Simulation summary

| Crystal | Symmetry | Method | Result | experiment |
|---|---|---|---|---|
| Cu2ThO4 | I41/a | DFT (r2SCAN) | atomic volume 12 Å³/atom | - |
| LaMn2Si2 | I4/mmm | DFT (r2SCAN) | magnetic moment per atom 0.0 Bohr magnetons per atom | saturation moment per atom 0.616 μB (ThCr2Si2 type, powder, 4.2 K, at 20 kOe, Faraday method) |
| ZrTaOs2 | Pm-3m | DFT (r2SCAN) | E_f -0.4 eV atom⁻¹ | - |
| BaPbTi2O6 | P4mm | DFT (r2SCAN) | shear modulus of elasticity 55 GPa; tensile modulus 137 GPa | - |
| TmRhSn | P-62m | DFT-PBE | atomic volume 21 Å³/atom | volume 20.17 Å³/atom (diffraction) |
| CuSi2O5 | Imma | DFT (r2SCAN) | calculated direct band gap 2.35 eV | - |
| AuCd | P31m | DFT (r2SCAN) | density ρ 13.66 g/cm³; formation energy ΔE_cp relative to the most competing phases -6 meV per atom; atomization energy per atom 2.46 eV atom⁻¹; D(E_F) 0.19 per eV per atom | density 14.02 g/cm³ (trigonal, 298 K, X-ray density, X-ray diffraction) |
| TlBiOF2 | Pnma | hybrid DFT (HSE06) | calculated direct band gap 3.88 eV | - |